Simulation summary

Experimentally, SiC (F-43m) at ambient pressure has a volume of 10.35 Å³/atom (diffraction). According to GGA-PBEsol, β-carborundum (at 10 GPa) has a volume per atom of 10 Å³/atom.
Measurements on unstrained NiV2O6 (P-1) find a volume of 10.88 Å³/atom (diffraction). At the GGA-PBEsol level, nickel(II) metavanadate (P-1) (uniaxial strain ε = -1% along [001]) shows a volume per atom of 10 Å³/atom.
At the SevenNet-0 (machine-learned potential) level, Pb3HfTi2O9 (Cmm2) shows a formation energy of -2.4 eV/atom.
At the GGA-PBEsol level, Ga2In2SSe3 (P3m1) ((0001) in-plane biaxial strain of -1%) shows a directionally averaged hole effective mass (harmonic mean) of 0.373 m_0.
According to B3LYP, GaAlNP (P3m1) (+1% uniaxial strain along [0001]) has a theoretical energy band gap of 0.0 eV.
According to r²SCAN+rVV10, ilmenite-type MnSnO3 (R-3) has a maximum atom-resolved spin moment of 4.527 μ_B.
At the GFN1-xTB (tight binding) level, zinc blende Sn0.5Ge0.5 shows a G_VRH of 22.37 GPa, a Young's modulus E in the Hill approximation of 60.20 GPa and a total-energy difference E − E_C2/m of 251.8 meV per atom.
In experiments on PbTe (Fm-3m), the smallest direct gap is 0.32 eV (rocksalt, 300 K). At the PBE0@PBE level, altaite (lead monotelluride) shows a theoretical min. direct gap of 1.587 eV.